Simulation summary

We ran r2SCAN+U on Ti2VO5 in Cmcm and found that its volume per atom is 11.6 Å^3/atom.
We ran r2SCAN meta-GGA on β-Ca3Al2N4 and found that its volume per atom is 13.2 Å^3/atom. Experiment gives it a volume of 13.42 Å³/atom (293 K, diffraction).
When CdZn2Te3 in Imm2 is calculated with r2SCAN+rVV10, the volume per atom is 30.1 Å^3/atom.
We ran r2SCAN+D4 on rhombohedral Bi2Te3 in R-3m and found that its volume per atom is 35.4 Å^3/atom. In experiments on it, the volume is 33.95 Å³/atom (diffraction).
We ran r2SCAN meta-GGA on Sm3MnAlS7 in P63 and found that its volume per atom is 21.6 Å^3/atom.
When ordered LiMg0.5Cd0.5P in I-42d is calculated with r2SCAN meta-GGA, the volume per atom is 18.4 Å^3/atom.
When Mn5PdS8 in C2/m is calculated with r2SCANh, the volume per atom is 19.1 Å^3/atom.
We ran r2SCAN+U on Sr3Fe2MoO9 in C2/m and found that its volume per atom is 12.2 Å^3/atom.
When PtIn6Ge2O9 in Fm-3m is calculated with r2SCAN+rVV10, the volume per atom is 14.2 Å^3/atom. As measured, PtIn6Ge2O9 (Fm-3m) has a volume of 14.14 Å³/atom (293 K, diffraction).
When GdIn3 in Pm-3m is calculated with r2SCAN meta-GGA, the volume per atom is 24.8 Å^3/atom.
When pyrochlore Bi2Pt2O7 is calculated with r2SCANh, the volume per atom is 12.7 Å^3/atom. In the lab, it shows a volume of 12.68 Å³/atom (diffraction).
When SrAgBi in P63/mmc is calculated with DFT (PBEsol), the volume per atom is 29.0 Å^3/atom. Experiment gives it a volume of 29.10 Å³/atom (diffraction).
We ran r2SCAN meta-GGA on Zn2SnSe4 in I-42m and found that its volume per atom is 25.8 Å^3/atom.
We ran r2SCAN meta-GGA on Mn7Co in Im-3m and found that its volume per atom is 13.9 Å^3/atom.
We ran r2SCAN meta-GGA on jadeite (NaAlSi2O6) in C2/c and found that its volume per atom is 10.1 Å^3/atom. As measured, NaAlSi2O6 (C2/c) has a volume of 10.05 Å³/atom (268 K, diffraction).
We ran HSE06 hybrid DFT on CdBe2Se3 in Cc and found that its volume per atom is 20.4 Å^3/atom.
We ran r2SCAN meta-GGA on Pt2NiGe in P4/mmm and found that its volume per atom is 13.9 Å^3/atom.
We ran rev-vdW-DF2 on HfSBr in Pmmn and found that its volume per atom is 23.4 Å^3/atom.
We ran r2SCAN meta-GGA on α-GaN and found that its volume per atom is 11.4 Å^3/atom. As measured, GaN (P63mc) has a volume of 11.52 Å³/atom (diffraction).
When Nb2Te in C2/m is calculated with r2SCAN meta-GGA, the volume per atom is 20.8 Å^3/atom.
We ran r2SCAN meta-GGA on CuNiS2 in Cmc21 and found that its volume per atom is 16.3 Å^3/atom.
We ran optB86b-vdW on Sr2N in R-3m and found that its volume per atom is 28.8 Å^3/atom.
When KAlTe2 in I4/mcm is calculated with HSE06 hybrid DFT, the volume per atom is 32.9 Å^3/atom.
When Si3As4 in P-43m is calculated with r2SCAN meta-GGA, the volume per atom is 21.6 Å^3/atom.